PbSrTi2O6 [I-42m]; DFT-PBE (remark: doubtful); mean electron effective mass 0.66 electron masses
MoSSe, two-dimensional structure; DFT-HSE06 (remark: doubtful); ionization potential 6.40 eV
hexagonal Mg2ZnO3 [P-6m2], -1% equibiaxial strain in (0001); DFT-r2SCAN; theoretical smallest direct gap 2.977 eV
trigonal Co2RuSi6 [P-3m1]; DFT-PBE (remark: doubtful: it includes the strain energy of another functional's geometry); formation energy -0.34 eV per atom
orthorhombic Pt2Ge [Pnma]; DFT-PBE (remark: doubtful); formation energy -0.34 eV per atom
InGaS2, sheet, -3% biaxial strain in its plane; DFT-r2SCAN (remark: doubtful); ionization potential 6.88 eV
Pb2FeNbO6 [P4/mmm], +1.6% uniaxial strain along [001], other dimensions held; DFT (LDA); theoretical band gap 0.00 eV [measured: unstrained PbFe0.5Nb0.5O3 (perovskite, Cm): band gap = 2.55 eV (powder, UV-Vis spectroscopy)]
zinc blende Si0.5Ge0.5, shear strain of +3.38% between the [110] and [001] directions; Tersoff (force field); lowest optical phonon at the zone centre (negative if imaginary) 436.9 cm⁻¹